Ag2Au5Mg (space group #139), biaxially strained by +0.75% in the (100) plane
functional: PET-OMAD-S (machine-learned potential)
cell volume per atom: 16.9 Å³/atom

Mo3V2W2 (space group #12), biaxially strained by -1.5% in the (001) plane
functional: DFT (r2SCAN)
cell volume per atom: 14.8 Å³/atom

Ag2CoCu2 (space group #139)
functional: PET-OMat-S (machine-learned potential)
cell volume per atom: 14.0 Å³/atom

scrutinyite (O2Pb)
functional: optPBE-vdW
cell volume per atom: 14.5 Å³/atom
lab value: volume = 13.49 Å³/atom (diffraction)